First-principles data

With r2SCAN meta-GGA, we obtain for Li4CoFeS4 (Cm) a largest atomic moment of 3.27 μB, a magnetisation of 0.00 T and a lead of parallel spins over the best other order of -104.4 meV per magnetic atom. With r²SCAN+U+rVV10, we obtain for Mg3Co9Si16O39(CN)F9 (P1) (remark: the magnetic order is undecided) a largest atomic moment of 2.63 μB, a magnetisation of 0.29 T and a lead of parallel spins over the best other order of 0.0 meV per magnetic atom. With r²SCAN+U, we obtain for CuAuVO5 (Cmme) a largest atomic moment of 0.61 μB, a magnetisation of 0.00 T and a lead of parallel spins over the best other order of -9.3 meV per magnetic atom. Calculations on Sr11Ru10O33 (P-1) with r2SCAN meta-GGA yield a largest atomic moment of 1.24 μB, a magnetisation of 0.00 T and a lead of parallel spins over the best other order of -5 meV per magnetic atom. Calculations on Cs2BiCu3F11 (Cm) with r²SCAN+U yield a largest atomic moment of 0.81 μB, a magnetisation of 0.00 T and a lead of parallel spins over the best other order of -23.9 meV per magnetic atom. Calculations on V2MoO7 (P2_1/c) with r²SCAN+U+rVV10 (remark: the magnetic order is undecided) yield a largest atomic moment of 0.86 μB, a magnetisation of 0.00 T and a lead of parallel spins over the best other order of -1 meV per magnetic atom. Calculations on ZrFe5Ge (P4/nmm) with r2SCAN meta-GGA yield a largest atomic moment of 2.87 μB, a magnetisation of 1.57 T, a size of the spin polarisation at Fermi level of 48 % and a lead of parallel spins over the best other order of 29 meV per magnetic atom. With r2SCAN meta-GGA, we obtain for Ba3RuNb4O15 (P4/mbm) a largest atomic moment of 0.87 μB, a magnetisation of 0.00 T and a lead of parallel spins over the best other order of -159 meV per magnetic atom. With r²SCAN+U, we obtain for BaNi4O8 (P-3m1) a largest atomic moment of 1.63 μB, a magnetisation of 0.00 T and a lead of parallel spins over the best other order of -4 meV per magnetic atom. With r2SCAN meta-GGA, we obtain for La2Co4Al (P-6m2) (remark: the magnetic order is undecided) a largest atomic moment of 1.92 μB, a magnetisation of 0.00 T, a size of the spin polarisation at Fermi level of 0.00 % and a lead of parallel spins over the best other order of -1 meV per magnetic atom. With r2SCAN meta-GGA, we obtain for pyrite-type NiS2 (Pa-3) a largest atomic moment of 1.31 μB, a magnetisation of 0.00 T and a lead of parallel spins over the best other order of -90 meV per magnetic atom. Measurements on it find an ordered moment of 1.205 μB (for Ni, 1.5 K, time-of-flight neutron powder diffraction). With r2SCAN meta-GGA, we obtain for SrTiC (Cmme) (remark: the magnetic order is undecided) a largest atomic moment of 0.07 μB, a magnetisation of 0.03 T and a size of the spin polarisation at Fermi level of 4 %. With r²SCAN+rVV10, we obtain for VBSeS3 (P-1) a largest atomic moment of 1.24 μB, a magnetisation of 0.00 T and a lead of parallel spins over the best other order of -7 meV per magnetic atom. Calculations on Mn5Al2Si3 (I4/mmm) with r2SCAN meta-GGA yield a largest atomic moment of 3.37 μB, a magnetisation of 0.00 T, a size of the spin polarisation at Fermi level of 0.00 % and a lead of parallel spins over the best other order of -78 meV per magnetic atom. With r2SCAN meta-GGA, we obtain for V3Fe5Zn2 (P4/nmm) (remark: the magnetic order is undecided) a largest atomic moment of 2.68 μB, a magnetisation of 0.00 T and a size of the spin polarisation at Fermi level of 0.00 %. Calculations on Co2Te3 (P63/mcm) with r²SCAN+rVV10 yield a largest atomic moment of 1.21 μB, a magnetisation of 0.06 T, a size of the spin polarisation at Fermi level of 38 % and a lead of parallel spins over the best other order of -16.6 meV per magnetic atom. Calculations on ZrTi2Nb2N5 (P-6m2) with r2SCAN meta-GGA (remark: the magnetic order is undecided) yield a largest atomic moment of 0.24 μB, a magnetisation of 0.08 T, a size of the spin polarisation at Fermi level of 52 % and a lead of parallel spins over the best other order of 0.0 meV per magnetic atom. Calculations on SrCaCrTiO6 (C2/c) with r²SCAN+U yield a largest atomic moment of 1.68 μB, a magnetisation of 0.21 T and a lead of parallel spins over the best other order of 5 meV per magnetic atom. With r2SCAN meta-GGA, we obtain for Y4MnN5 (P3m1) a largest atomic moment of 3.63 μB, a magnetisation of 0.07 T, a size of the spin polarisation at Fermi level of 46 % and a lead of parallel spins over the best other order of -237 meV per magnetic atom. Calculations on TiGeRuO6 (P4_2nm) with r2SCAN meta-GGA yield a largest atomic moment of 1.11 μB, a magnetisation of 0.00 T and a lead of parallel spins over the best other order of -14 meV per magnetic atom. Calculations on Ti4Fe3Zn5 (P-6m2) with r2SCAN meta-GGA yield a largest atomic moment of 2.50 μB, a magnetisation of 0.14 T and a size of the spin polarisation at Fermi level of 19 %. Calculations on Mn7Rh8P (Pm-3m) with r²SCAN+rVV10 yield a largest atomic moment of 3.95 μB, a magnetisation of 1.65 T, a size of the spin polarisation at Fermi level of 59 % and a lead of parallel spins over the best other order of 30 meV per magnetic atom. With r2SCAN meta-GGA, we obtain for Mn3B (P2_1/m) a largest atomic moment of 3.22 μB, a magnetisation of 0.73 T, a size of the spin polarisation at Fermi level of 4 % and a lead of parallel spins over the best other order of -167 meV per magnetic atom. With r2SCAN meta-GGA, we obtain for CrIr (P4/mmm) a largest atomic moment of 2.63 μB, a magnetisation of 0.00 T, a size of the spin polarisation at Fermi level of 0.00 % and a lead of parallel spins over the best other order of -234.4 meV per magnetic atom.